Task: estimate the r2SCAN result for SrAg6F8 (R-3) (remark: without LO-TO splitting).
Answer: highest-frequency Γ mode without LO–TO splitting 366 1/cm

Task: estimate the PBEsol result for the Nb-V-In compound Nb₅VIn₂ (I4/mmm) (remark: without LO-TO splitting).
Answer: highest-frequency Γ mode without LO–TO splitting 249 1/cm

Task: estimate the SG4 result for GaAl₄N₂P₃ (I-4m2) ((001) plane strained biaxially by -1.6%) (remark: without LO-TO splitting).
Answer: highest-frequency Γ mode without LO–TO splitting 586 1/cm

Q: What does r2SCAN give for zinc oxide (ZnO) (+1% uniaxial strain parallel to [11-20]) (remark: without LO-TO splitting)?
A: The highest-frequency Γ mode without LO–TO splitting is 541 1/cm.
In the lab, ZnO (P63mc) shows a highest zone-centre phonon of 552 cm⁻¹ (the silent B1 mode, at 10 K, by inelastic neutron scattering, on a single crystal).

Q: What does LDA give for TlGaSSe (P6₃mc) (remark: without LO-TO splitting)?
A: The highest-frequency Γ mode without LO–TO splitting is 295 1/cm.

Task: estimate the PET-OMAD-S (machine-learned potential) result for ordered Mg₀.₄Cd₀.₂Zn₀.₄Te (I-4m2) (remark: without LO-TO splitting).
Answer: highest-frequency Γ mode without LO–TO splitting 289 1/cm

Task: estimate the MACE-MPA-0 (machine-learned potential) result for Zr3Nb3Ir2 (R32) (remark: without LO-TO splitting).
Answer: highest-frequency Γ mode without LO–TO splitting 204 1/cm

Task: estimate the MACE-MPA-0 (machine-learned potential) result for ordered In₀.₂₅Ga₀.₅Al₀.₂₅As (C2/m) (remark: without LO-TO splitting).
Answer: highest-frequency Γ mode without LO–TO splitting 214 1/cm